Calculated properties

At the DFT (PBE) level, B3 aluminum arsenide (under 4 GPa pressure) shows a unit-cell parameter a of 5.636 angstrom, a mass per unit volume of 3.781 g/cm3 and an average nearest-neighbour interatomic distance of 2.440 angstrom. In experiments on AlAs (zincblende, F-43m) at ambient pressure, a = 5.66 Å (291 K) and the density is 3.717 g/cm³ (300 K).
At the DFT (PBE) level, CoIrSi2 (P21) shows a mass per unit volume of 10.36 g/cm3, an average nearest-neighbour interatomic distance of 2.374 angstrom, a unit-cell parameter a of 4.600 angstrom, a cell length b of 4.633 angstrom, a c-axis length of 4.625 angstrom and a lattice parameter β (conventional cell) of 90.09 degrees.
At the DFT (PBEsol) level, Cu₂CdSnO₄ (C2/m) shows a unit-cell parameter a of 11.80 angstrom, a cell length b of 3.242 angstrom, a c-axis length of 5.887 angstrom, a mass per unit volume of 6.332 g/cm3, an average nearest-neighbour interatomic distance of 1.919 angstrom and a lattice parameter β (conventional cell) of 100.5 degrees.
According to r2SCAN meta-GGA, Cu₂CoNiF₆ (R3̄) has a magnetic moment per atom of 0.10 μ_B/atom.
At the PET-OMat-S (machine-learned potential) level, Pb3C2Ge (Cm) (remark: without LO-TO splitting) shows a highest optical phonon frequency at Γ of 452 1/cm.
According to MACE-MPA-0 (machine-learned potential), WSeO₆ (Fm3̄m) has a θD^el of 625.2 K.
According to MACE-MPA-0 (machine-learned potential), NbAl₁₂ (Im3̄) (remark: without LO-TO splitting) has a highest optical phonon frequency at Γ of 308 1/cm.
At the PET-OMat-S (machine-learned potential) level, Ag₄Cu₃In₃ (Amm2) shows an atomic volume of 18.0 A^3/atom.
According to DFT (PBEsol), TaSi (Cmmm) has an atomic volume of 15.4 A^3/atom.
At the r2SCAN meta-GGA level, SiSn (I4̄m2) shows an atomic volume of 21.6 A^3/atom.
At the r²SCAN+rVV10 level, Zn₂NiO₃ (P3̄m1) (under biaxial strain of -1% in the (0001) plane) shows an atomic volume of 9.3 A^3/atom.
According to DFT (PBEsol), NiCoO₂ (R3̄m) (under biaxial strain of +2.25% in the (0001) plane) has a unit-cell parameter a of 2.843 angstrom, a c-axis length of 16.48 angstrom, a mass per unit volume of 6.462 g/cm3, an average nearest-neighbour interatomic distance of 1.820 angstrom, a minimum first-shell coordination distance d_min of Co of 1.897 angstrom and a maximum first-shell bond length around cobalt of 1.897 angstrom.
According to DFT (PBEsol), CsCl-type CoHf (remark: not the ground state) has an atomic volume of 15.0 A^3/atom. Measurements on CoHf (Pm-3m) find a volume of 15.84 Å³/atom (diffraction).
According to optB88-vdW, Hf₃TiN₄ (I4/mmm) (under biaxial strain of +2.4% in the (001) plane) has a near-Fermi-level density of states (DOS, window half-width ≈ 0.2 eV) of 0.377 states/eV per atom.
At the r2SCAN meta-GGA level, a two-dimensional crystal of Ga₄Se₃S (remark: doubtful) shows an ionisation energy of 6.17 eV.
At the DFT (PBE) level, CrVCN (Cm) (remark: not the ground state; doubtful: it includes the strain energy of another functional's geometry) shows a formation energy per atom of -0.53 eV atom⁻¹.
At the DFT (PBEsol) level, Ag₂SeTe (R3̄m) shows a formation energy per atom of -0.02 eV atom⁻¹.
According to GFN1-xTB (tight binding), wurtzite InP (P63mc) (remark: without LO-TO splitting) has a highest optical phonon frequency at Γ of 336 1/cm. When InP (F-43m) is measured, the highest zone-centre phonon is 304 cm⁻¹ (at room temperature, by Raman scattering, on a single crystal).
At the SCAN level, Ba₂MgIrO₆ (Fm3̄m) (remark: not the ground state) shows a near-Fermi-level density of states (DOS, window half-width ≈ 0.2 eV) of 0.860 states/eV per atom and a maximum spin magnetic moment on a single atom of 0.000 Bohr magnetons.
According to rev-vdW-DF2, Sn₃GeTe₈ (P2/m) has a mass per unit volume of 6.603 g/cm3, an average nearest-neighbour interatomic distance of 3.015 angstrom, a unit-cell parameter a of 7.449 angstrom, a cell length b of 4.328 angstrom, a c-axis length of 11.31 angstrom and a lattice parameter β (conventional cell) of 90.34 degrees.
At the DFT (PBEsol) level, NiCu₅Al₂ (R3̄m) (under biaxial strain of -1% in the (112̄0) plane) shows an atomic volume of 11.7 A^3/atom.
At the PET-MAD-S 1.6+D3(BJ) (machine-learned potential) level, Sc₅GaN₆ (C2/m) shows an atomic volume of 10.9 A^3/atom.
At the PW91 level, rock-salt lead telluride (uniaxial [001] strain of +1.5%, laterally clamped) shows a theoretical smallest direct gap of 0.792 eV. As measured, unstrained PbTe (rocksalt, Fm-3m) has a smallest direct gap of 0.32 eV (300 K, direct).
At the vdW-DF-cx level, TaMo3S7Te (Cm) (-1% biaxial strain in the (100) plane) (remark: doubtful) shows a near-Fermi-level density of states (DOS, window half-width ≈ 0.4 eV) of 0.274 states/eV per atom.
At the DFT-LDA level, Cr₂AlBi (P2₁) (under biaxial strain of +3% in the (001) plane) shows an atomic volume of 15.8 A^3/atom.
At the GFN1-xTB (tight binding) level, GeSi2N4 (Pm) (-1.2% biaxial strain in the (100) plane) shows an atomic volume of 11.6 A^3/atom.
At the PET-OMAD-S (machine-learned potential) level, Sb₃GaPAs₃ (Pmm2) shows a shear modulus (VRH average) of 26.76 GPa and an E_VRH of 67.63 GPa.
At the rev-vdW-DF2 level, Zr₂Si₃C₄Ge (R3m) shows a mass per unit volume of 4.656 g/cm3, an average nearest-neighbour interatomic distance of 2.011 angstrom, a unit-cell parameter a of 3.197 angstrom, a c-axis length of 46.83 angstrom and a d_avg (Zr site to first-shell neighbours) of 2.151 angstrom.
At the MACE-MPA-0 (machine-learned potential) level, ZnBeSeTe (P3m1) shows a K0 of 60 GPa.
According to rVV10, Ni3Cu3Sn2 (R3m) (at 3 GPa) has a near-Fermi-level density of states (DOS, window half-width ≈ 0.2 eV) of 0.444 states/eV per atom.
According to PBE+D3(BJ), Al₃B₅P₈ (Pm) has a mass per unit volume of 2.714 g/cm3, an average nearest-neighbour interatomic distance of 1.985 angstrom, a unit-cell parameter a of 5.796 angstrom, a cell length b of 3.197 angstrom, a c-axis length of 12.64 angstrom and a lattice parameter β (conventional cell) of 91.60 degrees.
According to PBE+D3(BJ), Bi2Te3-type indium(III) telluride (R3̄m) has a mass per unit volume of 6.785 g/cm3, an average nearest-neighbour interatomic distance of 2.951 angstrom, a unit-cell parameter a of 4.286 angstrom, a c-axis length of 28.27 angstrom and an average of the 6 shortest interatomic distances from the In site of 3.018 angstrom. In experiments on it, a = 4.27, c = 29.65 Å (tetradymite type, high-pressure phase). In experiments on In2Te3 (β, F-43m), the density is 5.73 g/cm³ (300 K).